crystal, space group, case, method, remark, result, expt.
ZnTe (zinc telluride), -, (111) in-plane biaxial strain of +2%, DFT (PBE), -, length of lattice vector a 6.241 Å; calculated density 5.277 g/cm³; ⟨dNN⟩ 2.679 Å; smallest first-neighbour distance of zinc 2.679 Å; distance from Zn to its farthest first-shell neighbor 2.710 Å; strain perpendicular to the (111) plane -1.108 %, "unstrained ZnTe (cubic, F-43m): a = 6.1 Å; unstrained ZnTe (zincblende, F-43m): density 5.636 g/cm³"
Ba3MnO4F, C2/c, -, PBE+U, -, length of lattice vector a 13.99 Å; lattice parameter b 7.396 Å; cell parameter along the c axis 7.206 Å; β (conventional cell) 120.4 degrees, -
KFeF3 (potassium iron fluoride), #123, P = 1.5 GPa, rSCAN, -, magnetization M 0.00 μ_B/atom, -
GaNbC2 (gallium niobium carbide), #186, (11-20) in-plane biaxial strain of +3%, DFT (PBEsol), doubtful: the gap is so narrow that the bands may be inverted, directionally averaged hole effective mass (harmonic mean) 0.857 m_0, -
Sc2GaAlN4, P3m1, -, DFT (PBEsol), -, calculated density 4.020 g/cm³; ⟨dNN⟩ 1.973 Å; length of lattice vector a 3.317 Å; cell parameter along the c axis 21.04 Å; average nearest-neighbor distance at the 4-coordinate Sc site 2.053 Å, -
TlPbI3 (thallium lead iodide), #63, strained +3% in shear between [001] and [100], DFT (PBE), without LO-TO splitting, top zone-centre optical mode 97 cm^-1, -
As2 In4 N1 P1, #8, (001) in-plane biaxial strain of +1%, DFT (PBE), -, length of lattice vector a 13.81 Å; lattice parameter b 4.169 Å; cell parameter along the c axis 7.118 Å; calculated density 5.404 g/cm³; ⟨dNN⟩ 2.417 Å; smallest first-neighbour distance of indium 2.204 Å, -
BiSbSe3, -, sheet, DFT-LDA, doubtful, VBM depth below vacuum 5.92 eV, -
PbCdI4 (lead cadmium iodide), #156, -, r²SCAN+rVV10, -, lowest zone-center optical phonon frequency (negative if imaginary) 15.62 cm^-1, -
Pb2ZrHfO6 (lead zirconium hafnium oxide), #160, -, DFT (PBEsol), -, formation energy per atom -2.62 eV/atom, -
Pt2NiGe2 (platinum nickel germanide), #38, +1% axial strain along [100] at fixed cross-section, DFT (PBE), -, ⟨dNN⟩ 2.512 Å; smallest first-neighbour distance of germanium 2.467 Å; distance from Ge to its farthest first-shell neighbor 2.738 Å, -
graphite (C), P63/mmc, +1% biaxial strain in the (0001) plane, r²SCAN+rVV10, doubtful, lowest zone-center optical phonon frequency (negative if imaginary) 39.21 cm^-1, -
HfWN2 (hafnium tungsten nitride), #187, -0.8% [0001] uniaxial strain, PET-MAD-S 1.6 (machine-learned potential), -, average volume per atom 10.6 Å^3/atom, -
Pd5PtGe3 (palladium platinum germanide), #38, (001) in-plane biaxial strain of -1.5%, PET-OMAD-S (machine-learned potential), -, average volume per atom 14.7 Å^3/atom, -
intermetallic CoNi3W8, #221, -, DFT (PBE), -, average volume per atom 16.1 Å^3/atom, -
VSe (vanadium selenide), #63, strained +2.25% in shear between [010] and [001], DFT (PBEsol), -, ⟨dNN⟩ 2.537 Å; smallest first-neighbour distance of vanadium 2.530 Å; distance from V to its farthest first-shell neighbor 2.583 Å, -
intermetallic CuIn, #166, -, r2SCAN meta-GGA, -, DOS within ~0.2 eV of EF 0.378 states/eV per atom, -
CsCl-type CsBr, -, "+2.4% (110) biaxial strain, out-of-plane dimension fixed", PET-OMAD-S (machine-learned potential), -, energy relative to the unstrained structure 4.518 meV/atom; mean in-plane stress σ∥ (positive = tensile) 0.738 GPa, -
Hf2TiSe6, -, sheet, DFT (PBEsol), -, work function 5.25 eV, -
intermetallic MnFePtPd, #47, -, DFT (PBEsol), -, formation energy per atom -0.19 eV/atom, -
Ge1 O6 Sn1 Zn2, #146, -, DFT (PBEsol), doubtful, directionally averaged hole effective mass (harmonic mean) 2.612 m_0, -
C2 Hf1 Si1, #156, -, DFT (PBEsol), -, directionally averaged hole effective mass (harmonic mean) 0.803 m_0, -
SnPbO3, Amm2, -2.4% biaxial strain in the (001) plane, CHGNet 0.3.0 (machine-learned potential), -, average volume per atom 14.0 Å^3/atom, unstrained SnPbO3 (Fd-3m): volume 15.39 Å³/atom (diffraction)
Ge1 N2 Zn1, #156, +2.4% axial strain along [11-20] at fixed cross-section, PET-OMAD-S (machine-learned potential), -, lowest zone-center optical phonon frequency (negative if imaginary) 118.7 cm^-1, -